Calculations on Ti2Ni2Be15 (space group R-3m) with r²SCAN yield an energy of formation of -0.26 eV/atom.
With HSE06, we obtain for Ba3P4 (space group Fdd2) a theoretical band gap of 1.11 eV.
Calculations on Bi2CoTi4 (space group I4/mcm) with r2SCAN+Gutzwiller yield a mass enhancement by the Gutzwiller approximation of 1.12 and a root-mean-square local moment along one axis by the Gutzwiller approximation, on the most magnetic site of 1.55 μB.
With HSE06, we obtain for GeO4Sn (space group P2/c) a theoretical least direct gap of 3.53 eV and a theoretical band gap with spin-orbit coupling of 3.53 eV.
With r²SCAN, we obtain for the (11-1) surface of LiFe2I6 (space group C2/c) an ionization energy of 6.41 eV.
With HSE06, we obtain for AlAs3Ca3 (space group Pnma) a Young's modulus of 78.4 GPa, a shear modulus of 32 GPa, a bulk modulus of 49 GPa and a universal index of elastic anisotropy of 0.11.
With PET-OMat corrected by r2SCAN, by classical dynamics, we obtain for popovite (As2Cu5O10) a mean linear thermal expansion from 300 K to 1200 K in dynamics under a potential corrected by DFT of 13.3 10⁻⁶/K.
Calculations on Ba2Br2O (space group Ibam) with AMSET (on r2SCAN's bands) yield a mobility of electrons in the cell of 9.4 cm²/(V s) and a mobility of holes in the cell of 0.6 cm²/(V s).
Calculations on calcium ferrite-type NaO4Ti2 with r²SCAN (remark: the magnetic order is undecided) yield a largest atomic moment of 0.36 μB, a magnetisation of 0.16 T, a size of the spin polarisation at Fermi level of 100 % and a lead of parallel spins over the best other order of 3 meV per magnetic atom.
Calculations on MgO5Sn2 (space group C2/c) with r²SCAN yield a density of 5.96 g/cm³, an energy above competing phases of 57 meV/atom and a cohesive energy of 4.90 eV/atom.
Calculations on BaO11Ti5 (space group P21/c) with r2SCAN+U yield a theoretical least direct gap of 3.27 eV.
With r2SCAN+rVV10, we obtain for 1T-Se2V (remark: the magnetic order is undecided) a net moment of 0.36 μB/atom.
Calculations on MoSc2 (space group P4/nmm) with PBEsol yield a bulk modulus of 81 GPa.
With r²SCAN, we obtain for Lu2MnSn2 (space group P4/mbm) a shear modulus of 46 GPa and a Young's modulus of 114 GPa.
Calculations on GeInMn2 (space group I4mm) with r²SCAN yield a shear modulus of 45 GPa and a Young's modulus of 111 GPa.
With HSE06, we obtain for AlAsSZn (space group R3m) a theoretical least direct gap of 2.27 eV.
Calculations on C2Hf2Zr (space group R-3m) (compare: mixture) with RPBE yield a volume in RPBE of 15.56 Å³ per atom and a formation energy in RPBE of -0.725 eV per atom.
Calculations on AsNiRh (space group P4/nmm) with the RPA on a second structure type (on r2SCAN's orbitals) yield a relative energy of the half-Heusler form by the RPA of -15 meV per atom.
Calculations on Co3Fe2Th (space group Cmmm) with r²SCAN yield a bulk modulus of 138 GPa.
With the RPA on formation and cohesion (on r2SCAN's orbitals), we obtain for BeCu2S4Sn (space group I-42m) (remark: from white Sn) a formation energy by the RPA of -0.66 eV per atom.
With PBEsol, we obtain for Ge2Ta (space group P6222) a volume of 15.8 Å³/atom. In the lab, it shows a volume of 15.79 Å³/atom (diffraction).
With r2SCAN+DMFT at 600 K, paramagnetic, we obtain for MgVO2 (space group R-3m) a largest instantaneous local moment along one axis by DMFT of 2.96 μB, a paramagnet's largest lasting local moment along one axis by DMFT of 2.89 μB and a gap of the paramagnet by DMFT of 3.4 eV.
Calculations on Al5BO9 (space group Cmc21) with derived from r2SCAN and from diffusion Monte Carlo on cohesion (with LDA's fixed nodes) yield a cohesive energy per volume by diffusion Monte Carlo of 0.595 eV/Å³.
With G0W0 from r2SCAN (with r2SCAN's spin-orbit coupling added), we obtain for ZnGa2S4 (space group P-42m) a theoretical least direct gap by G0W0 with spin-orbit coupling of 3.63 eV and a theoretical excess of the least direct gap over the band gap by G0W0 with spin-orbit coupling of 0.00 eV.
Calculations on double perovskite La2NaO6Ru with r²SCAN yield an energy of formation of -2.65 eV/atom.
Calculations on Ca2CrNbO6 (space group P21/c) with r²SCAN yield a density of 4.66 g/cm³, an energy above competing phases of -27 meV/atom and a cohesive energy of 6.19 eV/atom.
With r²SCAN, we obtain for As4BaNi8 (space group I4/m) a shear modulus of 54 GPa and a Young's modulus of 142 GPa.
With r²SCAN, we obtain for Fe2BeSi (space group I4/mmm) a bulk modulus of 144 GPa.
Calculations on C2GaTa3 (space group P63/mmc) with r²SCAN yield a volume of 13.1 Å³/atom.
With the RPA on the volume (on r2SCAN's orbitals), we obtain for Sr3In(BO3)3 (space group R-3) a volume by the RPA of 12.25 Å³ per atom.
With r2SCAN+rVV10, we obtain for CuIY (space group P-3m1) a theoretical band gap of 0.00 eV.
With r²SCAN, we obtain for Ba2O9Ti5 (space group P4/mmm) a density of 5.56 g/cm³, an energy above competing phases of 41 meV/atom, a cohesive energy of 6.46 eV/atom and a states at Fermi level of 0.24 per eV per atom.